{"compound": "GdScAl6", "space_group": "Fm-3m", "method": "DFT-r2SCAN", "shear modulus μ [GPa]": 70.8, "Young's modulus E [GPa]": 166}
{"compound": "Zr2TaTe2", "space_group": "I4/mmm", "method": "DFT-PBE", "net magnetization [Bohr magnetons per atom]": 0.0}
{"compound": "Tl2PtCl6", "space_group": "Fm-3m", "method": "r²SCAN+rVV10", "formation energy per atom [eV per atom]": -1.0}
{"compound": "YZrBSe", "space_group": "P6_3mc", "method": "DFT-PBE", "ρ_calc [g/cc]": 5.73, "cohesive energy E_c [eV per atom]": 5.82, "electronic DOS g(E_F) [per eV per atom]": 0.24}
{"compound": "Rh4CuAl3", "space_group": "I4/mmm", "method": "DFT-r2SCAN", "average volume per atom [Å³ per atom]": 13}
{"compound": "RbCd2Bi2", "space_group": "P-3m1", "method": "DFT (LDA)", "net magnetization [Bohr magnetons per atom]": 0.0}
{"compound": "Mo3Ga3GeSi2", "space_group": "C2", "method": "DFT-r2SCAN", "net magnetization [Bohr magnetons per atom]": 0.0}
{"compound": "LuU2O6", "space_group": "Immm", "method": "DFT-r2SCAN", "average volume per atom [Å³ per atom]": 13}
{"compound": "Mn4Co4N", "space_group": "I4/mmm", "method": "DFT-r2SCAN", "net magnetization [Bohr magnetons per atom]": 2.0}
{"compound": "Cs4SrSn3Se9", "space_group": "R3", "method": "DFT-PBE", "calculated E_gap [eV]": 1.6}
{"compound": "Ba2NiFeO6", "space_group": "R-3m", "method": "DFT-r2SCAN", "ρ_calc [g/cc]": 6.37, "ΔE vs. competing phases [meV atom⁻¹]": 4, "cohesive energy E_c [eV per atom]": 5.15}
{"compound": "CuNiF6", "space_group": "R-3", "method": "DFT-PBE", "formation energy per atom [eV per atom]": -1.5}
{"compound": "Ba(NH2)2", "space_group": "C2/m", "method": "G0W0@r²SCAN", "calculated E_g,dir − E_g (G0W0, no excitonic effects) [eV]": 0.00}
{"compound": "Gd2AlGe2H", "space_group": "P4/mbm", "method": "DFT-r2SCAN", "formation energy per atom [eV per atom]": -0.6}
{"compound": "RbMn2AsS", "space_group": "I4mm", "method": "DFT-HSE06", "net magnetization [Bohr magnetons per atom]": 0.0}
{"compound": "SrSi2", "space_group": "P4_332", "method": "DFT-r2SCAN", "formation energy per atom [eV per atom]": -0.4, "experimental value": "SrSi2 (I41/amd): formation enthalpy = -120.9 kJ/mol (298 K, Knudsen effusion mass spectrometry and weight loss)"}